{"compound": "Pd2GeSi", "space_group": "Pmn21, No. 31", "system": "ε_biax = +1.5% in the (001) plane", "method": "LDA", "electronic DOS in a window of about ±0.2 eV centered on the Fermi energy [states/eV per atom]": 0.229, "ΔE vs. the undeformed cell [meV/atom]": 4.516, "mean in-plane stress (negative in compression) [GPa]": 3.139}
{"compound": "Zr3Cu", "space_group": "Pm-3m, No. 221", "system": "-0.5% axial strain in the [111] direction", "method": "revPBE", "electronic DOS in a window of about ±0.2 eV centered on the Fermi energy [states/eV per atom]": 1.296, "mean carrier speed at the Fermi energy [10⁵ m/s]": 2.737, "ΔE vs. the undeformed cell [meV/atom]": 0.138, "tension-positive uniaxial stress [GPa]": -0.423}
{"compound": "HfVO4", "space_group": "Cmmm, No. 65", "method": "PBE", "electronic DOS in a window of about ±0.2 eV centered on the Fermi energy [states/eV per atom]": 0.542, "spin polarization P close to the Fermi level [%]": 100, "highest spin moment of any atom [Bohr magnetons]": 1.003}
{"compound": "ZrMoS5", "space_group": "Pm", "method": "PBEsol", "electronic DOS in a window of about ±0.2 eV centered on the Fermi energy [states/eV per atom]": 0.383}
{"compound": "MoReS2Te2", "space_group": "P3m1, No. 156", "system": "under uniaxial strain of +1.6% in the [0001] direction, other dimensions fixed", "method": "vdW-DF2", "electronic DOS in a window of about ±0.2 eV centered on the Fermi energy [states/eV per atom]": 0.455}
{"compound": "WMoN2", "space_group": "Pmm2, No. 25", "system": "+3% [001]/[100] shear strain", "method": "LDA", "electronic DOS in a window of about ±0.2 eV centered on the Fermi energy [states/eV per atom]": 0.518}
{"compound": "Nb3Mo3C4", "space_group": "P4mm, No. 99", "system": "ε_biax = +0.8% in the (001) plane", "method": "PBEsol", "electronic DOS in a window of about ±0.2 eV centered on the Fermi energy [states/eV per atom]": 0.466, "ΔE vs. the undeformed cell [meV/atom]": 2.794, "mean in-plane stress (negative in compression) [GPa]": 4.814}
{"compound": "Pt3PdGe2Si2", "space_group": "Pm", "system": "-0.8% uniaxial strain along [001]", "method": "LDA", "electronic DOS in a window of about ±0.2 eV centered on the Fermi energy [states/eV per atom]": 0.251}
{"compound": "MoTaW2", "space_group": "Cmm2", "system": "on the lattice of TiTaW2", "method": "WC", "electronic DOS in a window of about ±0.2 eV centered on the Fermi energy [states/eV per atom]": 0.394, "mean carrier speed at the Fermi energy [10⁵ m/s]": 7.292}
{"compound": "HfV", "space_group": "Cmmm, No. 65", "system": "in the unit cell of TaV", "method": "vdW-DF-cx", "electronic DOS in a window of about ±0.2 eV centered on the Fermi energy [states/eV per atom]": 1.842, "mean carrier speed at the Fermi energy [10⁵ m/s]": 3.426, "highest spin moment of any atom [Bohr magnetons]": 0.000}
{"compound": "LaNi2P2", "space_group": "I4/mmm, No. 139", "method": "r2SCAN", "electronic DOS in a window of about ±0.2 eV centered on the Fermi energy [states/eV per atom]": 0.367}
{"compound": "LaCrGe3", "space_group": "P63/mmc", "system": "-1% biaxial strain in the (0001) plane", "method": "revPBE", "electronic DOS in a window of about ±0.2 eV centered on the Fermi energy [states/eV per atom]": 0.351, "spin polarization P close to the Fermi level [%]": -59.50, "highest spin moment of any atom [Bohr magnetons]": 1.383, "measured": "unstrained LaCrGe3 (hexagonal BaNiO3-type, P63/mmc): ordered moment = 1.25 μB (for Cr)"}
{"compound": "InGaS2", "space_group": "P4/mmm, No. 123", "method": "PBEsol", "electronic DOS in a window of about ±0.2 eV centered on the Fermi energy [states/eV per atom]": 0.362}
{"compound": "FeNiC2O6", "space_group": "R-3, No. 148", "method": "RPBE", "remark": "not the ground state", "electronic DOS in a window of about ±0.2 eV centered on the Fermi energy [states/eV per atom]": 0.463, "spin polarization P close to the Fermi level [%]": -100, "highest spin moment of any atom [Bohr magnetons]": 3.761}
{"compound": "ZrPtSi2", "space_group": "Pmc21, No. 26", "method": "rSCAN", "electronic DOS in a window of about ±0.2 eV centered on the Fermi energy [states/eV per atom]": 0.469}
{"compound": "Ga5N2P3", "space_group": "Imm2, No. 44", "method": "PBEsol", "electronic DOS in a window of about ±0.2 eV centered on the Fermi energy [states/eV per atom]": 0.008}